When Si_Ga (site 1 of 3) in monoclinic ordered In0.375Ga0.375Al0.25P (space group Pm) (1 out of 6) is calculated with PBEsol+D3(BJ) (remark: doubtful), the net magnetic moment of the simulation cell (spin only) is 0.342 μB and the max. atomic spin moment ms is 0.030 μB.

When monoclinic Ba2SiO2S2 (space group P2_1/m) is calculated with DFT (PBEsol) (remark: without LO-TO splitting), the highest-frequency Γ mode without LO–TO splitting is 884 cm^-1.

We ran r2SCAN meta-GGA on monoclinic Ti4Mo2Ge5 (space group C2/c) and found that its electronic DOS in a window of about ±0.4 eV centered on the Fermi energy is 0.579 states/eV per atom.

When a neutral Zr vacancy (site 1 of 2) in Zr3TiTe8 (space group C2/m) (24-atom cell) is calculated with SOGGA, the electronic DOS in a window of about ±0.4 eV centered on the Fermi energy is 0.559 states/eV per atom.

When triclinic Pb6SSe4Te (space group P1) is calculated with DFT (PBEsol) (remark: doubtful: it relaxed to a cell whose proportions differ from the given one's by over 8%), the calculated widest gap in the density of states around EF is 0.206 eV and the calculated gap between the highest occupied and lowest unoccupied levels is 0.206 eV.

We ran r2SCAN meta-GGA on Cd substituting for Bi (next to 1 Bi and 3 Pd) in PtPd3Bi8 (space group R-3) (1 in 16) and found that its ΔE_sub is 0.4 eV.

We ran DFT (PBEsol) on Ba_Cs (8-fold site) in orthorhombic Cs2Te3 (space group Cmc2_1) (25% Ba substitution) and found that its calculated widest gap in the density of states around EF is 0.210 eV and its calculated gap between the highest occupied and lowest unoccupied levels is 0.000 eV.

When undoped MgMoO4 (C2/m) is measured, the band gap is 4.97 eV (single crystal, optical absorption edge). When Fe substituting for Mo in wolframite-type MgMoO4 (space group P2/c) (1 in 4) is calculated with HSE06 hybrid DFT, the calculated widest gap in the density of states around EF is 1.785 eV, the calculated gap between the highest occupied and lowest unoccupied levels is 0.639 eV, the net magnetic moment of the simulation cell (spin only) is 2 μB and the max. atomic spin moment ms is 2.501 μB.

When Sb substituting for Si in akimotoite (MgSiO3) (space group R-3) (1 in 8) is calculated with r2SCAN+D3(BJ)-ATM, the ΔE_sub is 7.1 eV.

When Vac_Ga^{×} in orthorhombic Sc3GaO6 (space group Cmc2_1) (pure-element reservoirs, 40-atom supercell) is calculated with r2SCAN+D3(BJ), the defect formation enthalpy ΔHf is 8.9 eV.

When orthorhombic Y2SeSTe (space group Imm2) is calculated with r2SCAN meta-GGA, the atomic volume is 31 Å3/atom.

When tetragonal Hf5Te4 (space group I4/m) is calculated with r2SCAN meta-GGA, the electronic DOS in a window of about ±0.4 eV centered on the Fermi energy is 0.546 states/eV per atom.

We ran r2SCAN meta-GGA on hexagonal manganese selenide(10-10) (space group P6_3mc) (7.2 Å thick film) (remark: not the ground state) and found that its ionization potential is 4.8 eV.

When Ti substituting for V in SrAgVO4 (space group P21/m) (1 in 4) is calculated with r2SCAN meta-GGA (remark: doubtful: it relaxed to a cell whose proportions differ from the given one's by over 8%), the net magnetic moment of the simulation cell (spin only) is 1 μB and the max. atomic spin moment ms is 0.305 μB.

We ran DFT (PBEsol) on a (110) film of PdNi2Zn3 (about 8 Å thick, with Cu for the outermost Ni) and found that its E_vac − EF is 4.7 eV.

We ran r2SCAN+SOC on orthorhombic molybdenum disilicide(001) (space group Pnma) (16.7 Å thick film) and found that its γ_surf is 2.8 J/m^2.

We ran DFT (PBEsol) on tetragonal WCo3Al2(101) (space group P4/mmm) (7.9 Å thick film) and found that its average nearest-neighbor distance ⟨dNN⟩ is 2.411 Å, its film thickness measured between the outermost atomic centers is 7.083 Å and its separation of the closest pair of atoms is 2.363 Å.

We ran r2SCAN meta-GGA on Sn_W (site 1 of 3) in monoclinic ditungsten trinitride (space group Cm) (1 out of 12) and found that its electronic DOS in a window of about ±0.4 eV centered on the Fermi energy is 0.185 states/eV per atom.

When monoclinic OsAlO4 (space group P2_1/c) is calculated with r2SCAN meta-GGA, the enthalpy of formation is -2.0 eV/atom.

We ran HSE06 hybrid DFT on monoclinic Ga3Al2N2Sb2P (space group Cm) and found that its electronic DOS in a window of about ±0.4 eV centered on the Fermi energy is 0.107 states/eV per atom.

When the (010) surface of CaIrO4 (space group P21/c) (7.7 Å film) is calculated with r2SCAN+D3(BJ)-ATM (remark: doubtful: the gap is so narrow that the bands may be crossed or inverted), the calculated electronic band gap is 0.0 eV.

When a 2D form of monoclinic PtSn2Nb2S10 (space group Cm) (layer number N = 1) is calculated with DFT-LDA (remark: doubtful: it includes the strain energy of another functional's geometry), the enthalpy of formation is -0.7 eV/atom.

When Vac_Te^{×} (site 3 of 3) in monoclinic Cd3SeTe2 (space group P2) (24-site supercell) is calculated with HSE06 hybrid DFT, the average outward relaxation of the first-neighbor shell around the defect is -0.115 Å and the largest displacement of a host atom is 0.871 Å.

When substitutional vanadium on the molybdenum site (site 1 of 4) in tetragonal NbMo7 (space group P4/mmm) (1 out of 28) is calculated with r2SCAN meta-GGA, the lattice parameter along the a axis is 4.469 Å, the c lattice constant is 6.326 Å, the average distance from the impurity site to the 8 nearest atoms is 2.717 Å and the lattice volume change on a per-atom basis is -0.522 %.